DFT results

AgFe2SbTe4 [Ama2]; r2SCAN+rVV10 (remark: not the ground state); calculated electronic band gap 0.00 eV
TaC [P63/mmc], starting model isostructural with NiAs; PET-MAD-S 1.6 (machine-learned potential); atomic volume 11.7 A^3/atom; vs lab value: TaC (Fm-3m): volume = 11.04 Å³/atom (diffraction)
BaScLiSSe2 [Cmcm]; LDA; calculated electronic band gap 1.07 eV
Mo2O2ICl7 [P1], under an applied pressure of 0.5 GPa; r2SCAN+rVV10; atomic volume 23.4 A^3/atom
Ga5As2Sb3 [I-4m2]; r2SCAN; formation energy per atom -0.29 eV per atom
Pb4S3Te [C2/m], +1.5% axial strain in the [100] direction; r2SCAN; atomic volume 28.7 A^3/atom
B2 RuV, under an applied pressure of 16 GPa; PET-OMat-S (machine-learned potential); atomic volume 12.8 A^3/atom; vs lab value: RuV (Pm-3m) at ambient pressure: volume = 13.37 Å³/atom (diffraction)
C14H14N4O4 [P-1], under an applied pressure of 2 GPa; rVV10 (remark: doubtful); electron effective mass m* 2.57 mₑ